Compound  Symmetry  System  Theory  Cell volume per atom [Å³/atom]  observed
Nb3W3C5  Cm  +1.6% biaxial strain in the (001) plane  r2SCAN meta-GGA  12  -
AlScN2  No. 141  -  PET-OMat-S (machine-learned potential)  10  -
LiNaB2F8  No. 38  under biaxial strain of -0.5% in the (010) plane  PET-MAD-S 1.6 (machine-learned potential)  11  -
MnCdSSe  No. 8  -  optB88-vdW  26  -
HfSiO4  No. 26  -  MACE-MPA-0 (machine-learned potential)  17  HfSiO4 (I41/amd): volume 10.73 Å³/atom (diffraction)
39R-SiC  -  under biaxial strain of +3% in the (11-20) plane  DFT (PBEsol)  11  unstrained SiC (P3m1): volume 10.35 Å³/atom (diffraction)
GeTe  No. 72  -  rev-vdW-DF2  36  GeTe (Fm-3m): volume 26.81 Å³/atom (diffraction)
Fe2AsO5  No. 15  -  PBE+U  13  -
Sn2HfBa3O9  No. 123  -  MACE-MPA-0 (machine-learned potential)  15  -
Nb2BiTaLi4O12  No. 146  [0001] axis strained uniaxially by +3%  r2SCAN+D3(BJ)  11  -
NbTi2N3  No. 164  [0001] axis strained uniaxially by +0.75%  DFT (PBE)  10  -
MgV2O6  C2/m  -  PET-MAD-S 1.6 (machine-learned potential)  13  volume 11.28 Å³/atom (diffraction)